BaCaSn2O6 in P4/mmm, same cell size and shape as BaCaTi2O6 by HSEsol => computed minimum vertical band gap 5.640 eV
AuCuSn2 in P-3m1, -1.5% [0001] uniaxial strain by GGA-PBEsol => a-axis length 4.245 Å, c lattice constant 5.171 Å, crystallographic density D_x 10.25 g/cc, average nearest-neighbor distance 2.653 Å, shortest Sn–neighbor distance in the first coordination shell 2.721 Å, maximum first-shell bond length around tin 2.824 Å; vs experiment: unstrained AuCuSn2 (P-3m1): a = 4.26, c = 5.269 Å (single crystal, X-ray diffraction)